Simulation summary

crystal  symmetry  case  functional  remark  result  experiment
monoclinic NiHfGeSi  Pm, No. 6  +2.4% equibiaxial strain in (001)  PBE  -  density of states within about 0.2 eV of the Fermi level 0.550 states/eV per atom; mean in-plane stress, positive in tension 3.143 GPa  -
orthorhombic AgYLiP₂  Pmmm, No. 47  -  vdW-DF-cx  -  lowest optical phonon at the zone centre (negative if imaginary) 71.18 cm⁻¹  -
4H-SiC  P63mc  +2% uniaxial strain along [0001]  r2SCAN  without LO-TO splitting  top optical phonon 897 cm-1  unstrained SiC (3C (zinc blende), F-43m): highest zone-centre phonon 797.5 cm⁻¹ (292 K, FTIR reflectance)
hexagonal diamond elemental silicon  -  -  SCC-DFTB (tight binding)  -  volume 20.4 Å³/atom  Si (Fd-3m): volume 20.02 Å³/atom (diffraction)
tungsten(IV) sulfide (WS₂)  -  2D slab  PBE  doubtful  work function 5.58 eV  -
orthorhombic LiNa₅S₆  Amm2, No. 38  under 2 GPa  PBE  -  lowest optical phonon at the zone centre (negative if imaginary) -62.95 cm⁻¹  -
trigonal GaScCu₂O₄  P-3m1, No. 164  -  PBEsol  -  lowest optical phonon at the zone centre (negative if imaginary) 42.96 cm⁻¹; mean electronic relative permittivity 6.064; long-wavelength refractive index (mean over directions) 2.463  -
monoclinic ordered Ga₀.₂₅In₀.₂₅Al₀.₅N  P2/m, No. 10  -  PET-OMAD-S (machine-learned potential)  -  energy of formation -0.59 eV/atom  -
trigonal SnWSe₄  P3m1, No. 156  -  r2SCAN+rVV10  -  energy of formation -0.29 eV/atom  -
rhombohedral NbTi₇C₄  R3m, No. 160  -  PBE  -  lattice constant a 6.128 Å; lattice constant c 14.95 Å; density 4.877 g/cm³; mean distance to the nearest neighbour 2.109 Å  -
monoclinic Pb₂Ag₅Li  Pm, No. 6  -  LAK  -  density of states within about 0.2 eV of the Fermi level 0.255 states/eV per atom  -
rhombohedral AlHfC₂  R-3m, No. 166  -  r2SCAN  doubtful  energy of formation -0.27 eV/atom  -
rhombohedral ordered PbS₀.₅Se₀.₅  R-3m, No. 166  -  LDA  -  volume 26.1 Å³/atom  -
MgCdZn2O4  Pm  -  PBEsol  doubtful  mean electronic relative permittivity 5.334; long-wavelength refractive index (mean over directions) 2.310  -
cubic sodium magnesium trifluoride  -  -  r2SCAN  -  calculated smallest direct gap 7.517 eV  -
delta-molybdenum mononitride  P6₃mc, No. 186  -  PBEsol  -  lattice constant a 5.687 Å; lattice constant c 5.623 Å; density 9.276 g/cm³; mean distance to the nearest neighbour 2.133 Å; shortest distance from Mo to its first shell of neighbours 2.118 Å; longest distance from Mo to its first shell of neighbours 2.204 Å  a = 5.725, c = 5.608 Å (hexagonal, superstructure cell with doubled axes); MoN (phase not stated): density 9180 kg/m³, or 9.18 g/cm³
orthorhombic Al₂InP₃  Pmm2, No. 25  uniaxially strained by +1% along [010]  HSE06@PBE  -  calculated smallest direct gap 2.197 eV  -
Sn3N4  I-43d  -  MACE-MPA-0 (machine-learned potential)  without LO-TO splitting  top optical phonon 655 cm-1  -
NaCo4Sb12  Im-3  -  PET-OMat-S (machine-learned potential)  -  volume 22.7 Å³/atom  -
tetragonal Sn₂BiLiO₆  P4/mmm, No. 123  -  MACE-MPA-0 (machine-learned potential)  -  lowest optical phonon at the zone centre (negative if imaginary) -256.3 cm⁻¹  -
cubic Ru₃Si  Fm-3m, No. 225  at the lattice parameters of Fe₃Si  WC  -  calculated band gap 0.00 eV  -
monoclinic Al₇Co  P2/m, No. 10  (001) in-plane biaxial strain of +3%, no out-of-plane cell relaxation  PBE  -  density of states within about 0.2 eV of the Fermi level 0.496 states/eV per atom  -
stannite copper manganese tin sulfide  I-42m, No. 121  uniaxially strained by +1.5% along [100]  LDA  -  net moment 0.60 μB/atom  unstrained Cu2MnSnS4 (I-42m): saturation moment per atom 0.5875 μB (in a saturating field, 1.4 K, vibrating-sample magnetometry)
MoReS4  Pm  -0.5% uniaxial strain along [100]  r2SCAN+D3(BJ)  -  longest distance from S to its first shell of neighbours 2.444 Å; mean transverse strain 0.139 %  -